When hexagonal zinc telluride in P6₃mc is calculated with r²SCAN+rVV10, the calculated smallest valence-to-conduction band gap at the same k-point is 1.927 eV. When ZnTe (P63mc) is measured, the band gap is 2.3 eV (nanostructure, micro-photoluminescence of single nanowires at room temperature).
We ran GW (G0W0@PBE) on thortveitite-type zinc pyrovanadate (-3.6% [100] uniaxial strain, lateral dimensions fixed) and found that its calculated smallest valence-to-conduction band gap at the same k-point is 3.762 eV.
We ran HSE06@PBE on InGaAlAs3 in Cm and found that its calculated smallest valence-to-conduction band gap at the same k-point is 1.250 eV.
We ran PBE+D3(BJ) on ordered Bi₂S₁.₅Te₁.₅ in R3m and found that its calculated smallest valence-to-conduction band gap at the same k-point is 0.294 eV. Experiment gives Bi2S1.5Te1.5 (alloy, R-3m) a band gap of 0.2 eV (ARPES at 10-80 K).
When InGa₅N₆ in P3m1 is calculated with DFT (PBEsol), the calculated smallest valence-to-conduction band gap at the same k-point is 0.786 eV.
When TiGeN2O in Cc is calculated with GW (G0W0@PBE), the calculated smallest valence-to-conduction band gap at the same k-point is 4.469 eV.
We ran DFT-LDA on BaAl₂HfO₆ in R32 and found that its calculated smallest valence-to-conduction band gap at the same k-point is 3.024 eV.
We ran DFT-LDA on M'-yttrium tantalate in P2/c (ε_biax = -2.25% in the (001) plane) and found that its calculated smallest valence-to-conduction band gap at the same k-point is 4.349 eV. When unstrained YTaO4 (C2/c) is measured, the optical gap is 5.0 eV (single crystal, absorption edge from Tauc plots of polarized transmittance).
When Bi4PO4I in C2/m (+2% biaxial strain in the (010) plane, other dimensions held) is calculated with PBE+D3, the calculated smallest valence-to-conduction band gap at the same k-point is 0.340 eV.
When SiGeCO6 in P2 is calculated with HSE06@PBE, the calculated smallest valence-to-conduction band gap at the same k-point is 6.198 eV.
When CuAu-ordered In₀.₅Ga₀.₅P in P4̄m2 (ε_biax = +2% in the (001) plane) is calculated with HSE06@PBE, the calculated smallest valence-to-conduction band gap at the same k-point is 1.341 eV. When unstrained In0.5Ga0.5P (alloy, F-43m) is measured, the band gap is 1.9 eV (295 K).
We ran rev-vdW-DF2 on ordered Sn₀.₅Ge₀.₅Se₀.₅Te₀.₅ in Pm (+1.6% axial strain in the [010] direction) and found that its calculated smallest valence-to-conduction band gap at the same k-point is 0.528 eV.
We ran HSE06@PBE on a two-dimensional structure of ordered SnS₀.₇₅Se₀.₂₅ and found that its calculated smallest valence-to-conduction band gap at the same k-point is 1.389 eV.
When InGa₃Al₂N₆ in Cm ((001)-plane biaxial strain: +1%, cell clamped out of plane) is calculated with DFT (PBE), the calculated smallest valence-to-conduction band gap at the same k-point is 1.591 eV.
We ran r²SCAN+D3(BJ)-ATM on YScSi₂O₇ in C2 and found that its calculated smallest valence-to-conduction band gap at the same k-point is 5.514 eV.
We ran HSE06@PBE on SnGe4Si in C2 (+3.6% shear strain between [100] and [010]) (remark: doubtful: the k-points may have missed a band edge, or a crossing of bands) and found that its calculated smallest valence-to-conduction band gap at the same k-point is 1.061 eV.